DFT results

MACE-MPA-0 (machine-learned potential) gives vanadium dioxide (VO2) (space group Fm-3m, No. 225) (external pressure of 6 GPa) (remark: without LO-TO splitting) a highest zone-center phonon of 460 cm⁻¹. In the lab, VO2 (low-temperature phase, P21/c) at ambient pressure shows a highest zone-centre phonon of 710 cm⁻¹ (infrared-active, E perpendicular to a_m, infrared spectroscopy).
PBEsol gives intermetallic TiMoCu4 (space group F-43m, No. 216) a density of states within about 0.2 eV of the Fermi level of 1.269 states/eV per atom, a spin polarisation near the Fermi level of 3.27 % and a largest spin moment on one atom of 0.246 μB.
PBE predicts that ordered Sn0.25Ge0.75O2 (space group Immm, No. 71) has a hole mass (harmonic mean over directions) of 1.358 m_e.
LDA predicts that intermetallic HfCr (space group P-6m2, No. 187) has a magnetic moment of 0.98 μB per atom.
rev-vdW-DF2 gives Si2SeCTe5 (space group P3m1, No. 156) (external pressure of 2 GPa) a lattice constant a of 3.907 Å, a lattice constant c of 16.02 Å, a density of 6.159 g/cm³, a mean distance to the nearest neighbour of 2.707 Å, a shortest distance from Te to its first shell of neighbours of 2.469 Å and a longest distance from Te to its first shell of neighbours of 2.996 Å.
RPBE predicts that a nanosheet of germanium selenide (GeSe) (under an in-plane biaxial strain of +1.5%) (remark: doubtful: it relaxed to a cell whose proportions differ from the given one's by over 8%) has an ionization energy of 4.98 eV.
PBEsol predicts that MgCdTe2 (space group P3m1) (at 8 GPa) has an electron effective mass of 0.13 electron masses.
PBEsol gives L10 iron palladium (external pressure of 1.5 GPa) a magnetic moment of 1.61 μB per atom. In the lab, Fe0.5Pd0.5 (alloy, Fm-3m) at ambient pressure shows a saturation moment per atom of 1.604 μB.
MACE-MPA-0 (machine-learned potential) gives ordered ZnS0.875Se0.125 (space group P3m1, No. 156) a volume of 20.7 Å³ per atom.
PBE predicts that intermetallic Co2Fe2Ni (space group I4mm, No. 107) has a computed band gap of 0.00 eV.
PET-OMAD-S (machine-learned potential) gives ordered GaP0.8As0.2 (space group Cm, No. 8) (remark: without LO-TO splitting) a highest zone-center phonon of 370 cm⁻¹.
LDA gives zinc-blende gallium nitride (uniaxial [001] strain of +0.75%) a hole mass (harmonic mean over directions) of 0.354 m_e. Measurements on unstrained GaN (P63mc) find a hole mass of 0.6 m_e (300 K).
revPBE gives CsCl-type ZrCu a formation energy of -0.07 eV per atom.
PBEsol gives full-Heusler AlRu2Cr (remark: not the ground state) a density of 9.077 g/cm³, a mean distance to the nearest neighbour of 2.556 Å, a lattice constant a of 5.903 Å and a mean distance from the Ru site to its 8 nearest neighbours of 2.556 Å.
PBE predicts that Yb2SO (space group P4/mmm, No. 123) ((001) biaxial strain, ε = +1%) has a volume of 18.4 Å³ per atom.
PBE gives InGa3P2Sb2 (space group Pm) a lattice constant a of 6.872 Å, a lattice constant b of 4.183 Å, a lattice constant c of 7.380 Å, a density of 4.927 g/cm³, a mean distance to the nearest neighbour of 2.507 Å and a β of the conventional cell of 90.31 °.